Simulation summary

Formula  Symmetry  System  Theory  Remark  Result  measured
MnTaMoIr  F-43m  -  WC  -  magnetization M 0.74 μB per atom  -
Cr6NiPt  Pm-3  -  HSE06  -  calculated band gap 0.00 eV  -
SnZnP14  Pnma  -  optB88-vdW  -  calculated smallest direct gap 1.318 eV  band gap = 1.6 eV
neptunium disilicide  C2/c  (001) in-plane biaxial strain of +3%  PBEsol  -  atomic volume 18.3 Å³ per atom  -
MnCu2B4  Immm  -  MACE-MPA-0 (machine-learned potential)  doubtful: it relaxed to a cell whose proportions differ from the given one's by over 8%  ΔEf 0.07 eV atom⁻¹  -
CoV4Se8  C2/m  in the Ti4CoSe8 lattice  r2SCAN  -  magnetization M 0.54 μB per atom  -
Cr2TaMoC4  P2/m  -  PBEsol  -  wavenumber of the lowest-lying optical phonon at the Brillouin zone centre (negative if imaginary) -50.80 cm⁻¹  -
La4PTe2S  P2/m  -  MACE-MPA-0 (machine-learned potential)  -  wavenumber of the lowest-lying optical phonon at the Brillouin zone centre (negative if imaginary) 62.48 cm⁻¹  -